| Compound | Space group | Case | Functional | Remark | Result | experimental value |
|---|---|---|---|---|---|---|
| C3 Nb1 Ta2 | P-62m | at 10 GPa | DFT (r2SCAN) | - | volume per atom 11.2 Å^3/atom | - |
| Al3Fe | Pm-3m | - | DFT (r2SCAN) | doubtful | elastic constant C44 105.7 GPa; isotropic Poisson ratio (VRH) 0.267; longitudinal wave velocity of the polycrystalline aggregate 7.622 km s⁻¹; isotropic aggregate VS 4.300 km s⁻¹; Debye temperature (elastic) 600.8 K | - |
| Ag5 Cu1 Sn2 | Pmm2 | -3% strain applied along the [100] axis | MACE-MPA-0 (machine-learned potential) | - | volume per atom 18.5 Å^3/atom | - |
| HfSe2 (hafnium(IV) selenide) | P-3m1 | using the HfS2 cell parameters | rev-vdW-DF2 | - | compression modulus 76 GPa | - |
| Al4 C5 W1 | R-3m | using the Zr4WC5 cell parameters | DFT (PBEsol) | - | average nearest-neighbor distance 2.161 Å; average distance from the Al site to its 6 nearest neighbors 2.349 Å | - |
| In3GaAl2Sb6 | P-4m2 | -2% biaxial strain in the (001) plane | MACE-MPA-0 (machine-learned potential) | - | E_strained − E_unstrained 4.606 meV per atom; avg. in-plane stress (+ = tension) -1.138 GPa | - |
| Al1 As1 In1 P1 | Pmm2 | under biaxial strain of -0.75% in the (001) plane | DFT (PBEsol) | - | volume per atom 23.9 Å^3/atom | - |
| NbSe2 (niobium(IV) selenide) | - | freestanding sheet, using the NbS2 cell parameters | PET-OMAD-S (machine-learned potential) | - | lowest zone-centre optic mode frequency (negative when imaginary) 131.3 cm-1 | - |
| As2 Mn2 Sr1 | P-3m1 | under biaxial strain of +1.6% in the (0001) plane | DFT (PBEsol) | - | net spin moment 0.00 μB/atom | - |
| MnFe6Pt | P4/mmm | - | PET-OMat-S (machine-learned potential) | - | formation energy per atom 0.01 eV atom⁻¹ | - |
| Mo1 N2 Ti1 | P-3m1 | - | DFT (PBE) | - | crystal density 7.175 g/cm^3; average nearest-neighbor distance 2.147 Å; cell length a 2.876 Å; unit-cell parameter c 22.20 Å | - |
| PbCaZr2O6 | P4/mmm | - | DFT (PBEsol) | - | computed smallest direct gap 3.342 eV | - |
| Hf2 Ir1 Nb1 O8 | Cmm2 | - | PET-OMat-S (machine-learned potential) | - | volume per atom 12.2 Å^3/atom | - |
| Al2 N6 Sc3 Y1 | Cm | - | PET-OMAD-S (machine-learned potential) | - | volume per atom 12.7 Å^3/atom | - |
| Al1 H1 N2 V1 | P-6m2 | under biaxial strain of +2% in the (0001) plane | DFT (PBEsol) | - | volume per atom 9.1 Å^3/atom | - |
| paraelectric lithium metaniobate | R-3c | under biaxial strain of +0.5% in the (0001) plane | DFT (PBE) | - | out-of-plane strain normal to (0001) -0.362 % | - |
| Ge11 Si1 | P3m1 | +1.5% strain applied along the [11-20] axis | PET-OMat-S (machine-learned potential) | - | E_strained − E_unstrained 1.617 meV per atom; applied uniaxial stress (σ > 0 for tension) 1.488 GPa | - |
| Ni1 Si1 V1 | F-43m | - | MACE-MPA-0 (machine-learned potential) | - | compression modulus 168 GPa | - |
| As1 H8 Na2 O10 P1 | Pm | at 3 GPa | DFT (r2SCAN) | doubtful | hole effective mass (harmonic mean over directions) 7.774 m_e | - |
| rutile-type magnesium dihydride | - | - | DFT (PBEsol) | - | volume per atom 10.0 Å^3/atom | volume = 10.27 Å³/atom (diffraction) |
| C1 N1 Zr2 | C2/m | biaxially strained by +3.6% in the (001) plane, cell otherwise fixed | DFT (PBE) | - | average nearest-neighbor distance 2.341 Å; distance from zirconium to the closest atom in its first coordination shell 2.339 Å; maximum first-shell bond length around zirconium 2.453 Å | - |
| Ga1 N3 Sc1 Y1 | P3m1 | - | DFT (PBEsol) | - | crystal density 5.860 g/cm^3; average nearest-neighbor distance 2.239 Å; cell length a 3.233 Å; unit-cell parameter c 7.690 Å; average distance from the Y site to its 6 nearest neighbors 2.346 Å | - |
| As1 Ba1 Bi1 Mn1 | I4/mmm | - | PBE+U | - | largest local spin magnetic moment μ_spin 4.364 μ_B | - |
| FeTaO4 (iron orthotantalate) | F222 | +1.6% strain applied along the [100] axis | PET-OMat-S (machine-learned potential) | - | volume per atom 12.9 Å^3/atom | - |
| cubic strontium titanium trioxide | Pm-3m | under biaxial strain of +0.8% in the (001) plane | DFT-LDA | doubtful | lowest zone-centre optic mode frequency (negative when imaginary) -89.53 cm-1 | - |
| vacancy-ordered double perovskite rubidium hexachlorotellurate(IV) | - | - | DFT (PBE) | without LO-TO splitting | highest Γ-point phonon frequency 277 cm-1 | highest zone-centre phonon = 300 cm⁻¹ (powder, Raman) |
| Li1 Na1 O6 Ta2 | R3 | -3% strain applied along the [11-20] axis | DFT (PBE) | - | E_strained − E_unstrained 6.508 meV per atom; applied uniaxial stress (σ > 0 for tension) -5.717 GPa | - |
| Al2 As1 Ga2 P3 | Fmm2 | +2% strain applied along the [010] axis | DFT (PBE) | - | computed smallest direct gap 1.369 eV | - |
| LiLaW2O8 | I-4 | - | DFT (PBE) | - | volume per atom 13.7 Å^3/atom | - |
| InP (indium monophosphide) | - | under biaxial strain of -4.5% in the (001) plane | DFT (PBE) | - | lowest zone-centre optic mode frequency (negative when imaginary) 294.3 cm-1 | - |
| S2 Sn1 Zn1 | P-6m2 | using the PbZnS2 cell parameters | HSE06@PBE | - | computed band gap 1.88 eV | - |
| HgZnSeTe | R3m | +1.2% biaxial strain in the (0001) plane | Stillinger-Weber (force field) | without LO-TO splitting | highest Γ-point phonon frequency 288 cm-1 | - |